As measured, unstrained RbCl (Fm-3m) has a volume of 35.60 Å³/atom (diffraction). When B2 rubidium chloride (+2.4% biaxial strain in the (110) plane) is calculated with MACE-MPA-0 (machine-learned potential), the average volume per atom is 33 Å3/atom. When ordered KCl₀.₂Br₀.₈ [I4/mmm] is calculated with SevenNet-l3i5 (machine-learned potential), the average volume per atom is 37 Å3/atom. We ran mBJ on ZrHf₂O₆ [C222] and found that its theoretical lowest direct bandgap is 6.429 eV. When ω-tungsten diboride is calculated with DFT (PBEsol), the E_form is -0.4 eV atom⁻¹. We ran GFN1-xTB (tight binding) on ordered Sn₀.₃Si₀.₇ [R3m] (+1.5% biaxial strain in the (0001) plane) and found that its strain energy is 3.702 meV per atom and its mean in-plane normal stress in the tension-positive convention is 1.627 GPa. When NiPdRh₄S₈ [F4̄3m] (at 1.5 GPa) is calculated with DFT (PBE), the lattice constant a is 9.806 Å, the calculated density is 5.870 g/cc, the average distance from each atom to its closest neighbor is 2.292 Å, the minimum first-shell distance around Rh is 2.360 Å, the longest Rh–X distance (X = first-shell neighbor) is 2.387 Å and the relative volume change is -1.220 %. Experiment gives Ta2O5 (phase not stated) a density of 8.02 g/cm³. We ran r2SCAN meta-GGA on tantalum(V) oxide [I4/mmm] and found that its calculated density is 5.548 g/cc, its average distance from each atom to its closest neighbor is 1.910 Å, its lattice constant a is 5.260 Å, its lattice constant c is 9.560 Å and its minimum Ta–neighbor distance d_min is 1.888 Å. When La2RuAlO6 [Fm-3m] is calculated with DFT (PBEsol), the average volume per atom is 11 Å3/atom.